Calculated properties

hcp magnesium, -3.6% isotropic strain within the (11-20) plane / PBE / atomic volume: 22.0 Å³ per atom [experiment: unstrained Mg (P63/mmc): volume = 23.79 Å³/atom (diffraction)]
tetragonal In3PSb2 in I-4m2, (001) biaxial strain, ε∥ = +1.5%, ε⊥ = 0 / PET-MAD-S 1.6 (machine-learned potential) (remark: without LO-TO splitting) / highest phonon wavenumber at q = 0 (without LO–TO splitting): 264 cm⁻¹
trigonal AlInN2 in P3m1 / GW (G0W0@PBEsol) / calculated bandgap: 1.92 eV [experiment: Al0.5In0.5N (alloy, wurtzite, P63mc): optical gap = 2.56 eV (film, sputtered on sapphire, degenerate n-type 10^20-10^21 cm-3, Burstein-Moss shifted)]
monoclinic HfO8Si2Sn in Pm / PBEsol / enthalpy of formation: -2.62 eV atom⁻¹